Calculated properties

Formula	Symmetry	System	Theory	Remark	Result	observed
W2Mo3S3Se7	Cm	neutral W vacancy (next to 3 S and 3 Se), 30-atom cell	r2SCAN+D3(BJ)	-	computed highest occupied to lowest unoccupied eigenvalue gap 0.046 eV	-
wurtzite GaP	-	neutral Ga monovacancy, 36-atom supercell	DFT (PBE)	-	computed largest spacing between adjacent energy levels near the Fermi level 1.096 eV; computed highest occupied to lowest unoccupied eigenvalue gap 0.000 eV	GaP (P63mc): band gap = 2.19 eV (nanostructure, film, 10 K, photoluminescence excitation)
ordered Ga$_{0.75}$Al$_{0.25}$As$_{0.5}$P$_{0.5}$	P1	Pb-for-Ga substitution (site 3 of 3), 1 out of 12	hybrid DFT (HSE06)	doubtful	total spin magnetic moment of the cell 0.000 μ_B; highest spin magnetic moment among all atomic sites 0.000 μ_B	-
ordered AlTe$_{0.5}$Se$_{0.5}$	R3m	two-dimensional crystal, 3 ML	HSE06@PBE	doubtful	EA 3.94 eV	-